r2SCAN+rVV10 predicts that Ag2CdSe4 in I41/a (under 2 GPa) (remark: doubtful: the cell's symmetry or starting geometry may have kept it from a lower structure) has a calculated electronic band gap of 0.00 eV.
DFT (LDA) gives BaZn2P2 in P-3m1 (on the lattice of SrZn2P2) a calculated electronic band gap of 0.23 eV.
DFT-HSE06 predicts that Ba3C8Sr in C2 has a calculated electronic band gap of 3.44 eV.
r2SCANh gives CdPbSe2 in R-3m (+2% [0001] uniaxial strain, lateral dimensions fixed) a calculated electronic band gap of 1.16 eV.
SCAN0 predicts that Au2Ga2Se3Te in C2 has a calculated electronic band gap of 1.47 eV.
DFT-HSE06 predicts that N6TiW5 in P-6m2 has a calculated electronic band gap of 0.00 eV.
M06-SX gives Mo2Se6W in Cm (under 1.5 GPa) a calculated electronic band gap of 1.53 eV.
LC-ωPBE gives CaBeZn2S4 in P3m1 a calculated electronic band gap of 8.21 eV.
HSE06+D3(BJ) predicts that Bi2SSb2SeTe4 in P2/m has a calculated electronic band gap of 0.23 eV.
DFT-HSE06 gives PdPtRuV in Pmmm a calculated electronic band gap of 0.00 eV.
DFT-r2SCAN predicts that Cs2BaCd2Se4 in C2/m (+3.6% uniaxial strain along [100], other dimensions held) has a calculated electronic band gap of 1.88 eV.
DFT-HSE06 gives C4Fe4LaY3 in I4mm a calculated electronic band gap of 0.00 eV.
DFT-PBEsol gives Cd3O4Zn in P-43m (-0.5% isotropic strain within the (110) plane) a calculated electronic band gap of 0.00 eV. Measurements on unstrained Cd3O4Zn (alloy, Fm-3m) find an optical gap of 2.8 eV.
rVV10 predicts that CdO4Sn3 in Pmm2 has a calculated electronic band gap of 0.00 eV.
DFT (LDA) gives AlB2InN4 in Pm (lattice fixed to that of GaAlB2N4) a calculated electronic band gap of 2.70 eV.
SCAN+rVV10 predicts that MgO3Si post-perovskite in Cmcm (-1% uniaxial strain parallel to [010]) has a calculated electronic band gap of 6.12 eV. In the lab, unstrained MgO3Si (enstatite, Pbca) shows a band gap of 8.8 eV (300 K, normal-incidence specular reflectance).